[r2SCAN meta-GGA] Nb2GeC MAX phase in P63/mmc: shear modulus = 108 GPa, Young's modulus = 276 GPa
[QSGW with the vertex] SrGa2Te4 in Cccm: band gap by QSGW with the vertex = 1.64 eV, least direct gap by QSGW with the vertex = 1.83 eV; vs expt.: SrGa2Te4 (I4/mcm): band gap 0.93 eV (powder, 295 K, diffuse reflectance)
[r2SCAN, against HSE06's band edges] 8H-SiC, rhodium-on-silicon substitution: defect's donor level, below the conduction-band bottom = 0.84 eV, defect's acceptor level, above the valence-band top = 2.30 eV, defect's deepest level, from the nearer band edge = 0.84 eV
[r2SCAN meta-GGA] Ti4MnSb2 in I4/mcm: net moment = 0.13 μB/atom
[r2SCAN meta-GGA] Ti3Co2In3 in P-62m: net moment = 0.00 μB/atom
[r2SCAN meta-GGA] La3NiIr2 in Cmcm: mean surface energy of the equilibrium shape = 0.89 J/m², share of the equilibrium shape on its main form of face = 45.6 %, flatness of the equilibrium shape = 1.24, elongation of the equilibrium shape = 1.01, sphericity of the equilibrium shape = 0.90, formation energy of a 5 nm particle = -0.452 eV per atom
[r2SCAN+rVV10] NiAs-type VP, (10-10)-oriented surface: work function = 5.06 eV
[r2SCAN meta-GGA] MgPt2Ga2 in Pmmn, (010)-oriented surface: surface energy = 1.06 J/m2
[r2SCAN meta-GGA] Sc2MgO in R-3m: density = 3.13 g/cm³, energy above competing phases = 60 meV/atom, cohesive energy = 4.73 eV/atom, states at Fermi level = 0.63 per eV per atom
[a search for surface states (r2SCAN+rVV10)] chalcopyrite CdSiAs2 in I-42d (remark: may differ on a face or cut of like energy): theoretical reach of empty surface states into the gap = 0.31 eV, theoretical reach of filled surface states into the gap = 0.00 eV, theoretical part of the gap that surface states fill = 0.31 eV
[r2SCAN+rVV10] GaZr3N4 in Pm-3m, (100)-oriented surface: surface energy = 1.45 J/m2
[r2SCAN meta-GGA] delta-NiIn in Pm-3m, (111) surface, no spin: work function = 4.46 eV